Simulation summary

DFT (PBEsol) run on Ru4Rh3Co in Pm, biaxially strained by -0.8% in the (001) plane finished: longest Co–neighbour distance in the first coordination sphere = 2.677 Å, lattice strain Δd/d0 of the (001) planes = 0.492 %
MACE-MPA-0 (machine-learned potential) run on HgZn3S2Se2 in R3m, +1% biaxial strain in the (0001) plane finished: cell volume per atom = 23.8 Å^3/atom
HSE06 hybrid DFT run on CsNaBr2 in P4/nmm (remark: doubtful) finished: directionally averaged hole effective mass (harmonic mean) = 1.268 mₑ
HISS run on CoZr4N5 in I4/m, NM calculation finished: DOS within ~0.4 eV of EF = 0.253 states/eV per atom
vdW-DF-C09 run on ScNiC2 in Amm2 finished: DOS within ~0.2 eV of EF = 0.362 states/eV per atom, mean Fermi speed = 3.042 10⁵ m/s
r2SCAN meta-GGA run on Ca2SnN2 in C2/m, in the unit cell of Ca2FeN2 (remark: doubtful: the average over energy may be far from the value at the Fermi level itself, and can even change the other way) finished: DOS within ~0.2 eV of EF = 0.070 states/eV per atom
r2SCAN meta-GGA run on RbUF6 in R-3 finished: E_form = -3.72 eV atom⁻¹; vs measured: RbUF6 (C2/m): formation enthalpy = -2720 kJ/mol, or -3.53 eV/atom (298.15 K, solution calorimetry)
DFT (PBEsol) run on FeGa in Pm-3m (remark: without LO-TO splitting) finished: highest optical phonon frequency at Γ = 266 cm^-1
optB88-vdW run on C5H9NO3S in P1 finished: cell volume per atom = 9.0 Å^3/atom; vs measured: volume = 9.70 Å³/atom (298 K, diffraction)
MACE-MPA-0 (machine-learned potential) run on Ta2MnPd9 in I4/mmm, -2.4% uniaxial strain along [100] (remark: not the ground state) finished: cell volume per atom = 15.4 Å^3/atom
DFT (PBEsol) run on Ba2PtCu in P21/m finished: bulk modulus = 31 GPa
HSE06 hybrid DFT run on Pb5MgSe3Te3 in P3m1, biaxially strained by -3% in the (11-20) plane finished: lattice strain Δd/d0 of the (11-20) planes = 2.914 %
WC run on SnPbMg2Se2Te2 in P3m1 finished: cell volume per atom = 31.2 Å^3/atom
PET-OMat-S (machine-learned potential) run on BaCu3O4 in Cmmm, -1.5% [100] uniaxial strain finished: cell volume per atom = 15.5 Å^3/atom; vs measured: unstrained BaCu3O4 (Cmmm): volume = 14.97 Å³/atom (diffraction)
WC run on B7P3As2Sb2 in R3m finished: calculated bandgap = 0.16 eV
r2SCAN meta-GGA run on TaRuPt4 in F-43m finished: calculated bandgap = 0.00 eV
DFT (PBEsol) run on BaCaSbBr in R-3m finished: E_form = -1.56 eV atom⁻¹
MACE-MPA-0 (machine-learned potential) run on Sr2SiH8 in C2/m finished: E_form = -0.29 eV atom⁻¹
r2SCAN+rVV10 run on h-BN, biaxially strained by -1.5% in the (0001) plane finished: cell volume per atom = 8.6 Å^3/atom; vs measured: unstrained BN (P63/mmc): volume = 9.04 Å³/atom (diffraction)
DFT (PBEsol) run on NaCd4Bi3 in P4/mmm finished: cell volume per atom = 29.5 Å^3/atom
HSE06 hybrid DFT run on MoPtGa in Cmmm, +2% [100] uniaxial strain (remark: doubtful: it relaxed to a cell whose proportions differ from the given one's by over 8%) finished: DOS within ~0.2 eV of EF = 0.291 states/eV per atom, energy difference ΔE with respect to the unstrained lattice = 0.661 meV/atom, stress along the uniaxial loading direction (positive for tension) = 0.607 GPa
DFT (PBEsol) run on Ta5Nb3 in P4/mmm, biaxially strained by -0.75% in the (001) plane (remark: doubtful) finished: energy difference ΔE with respect to the unstrained lattice = 1.703 meV/atom
DFT (PBEsol) run on W3MoO12 in Pmmm, +1.6% (010) biaxial strain, out-of-plane dimension fixed (remark: doubtful: the gap is so narrow that the bands may be inverted) finished: effective mass of electrons = 0.22 mₑ
r2SCAN+SOC run on Nb5Si3 in I4/mcm finished: DOS within ~0.4 eV of EF = 0.394 states/eV per atom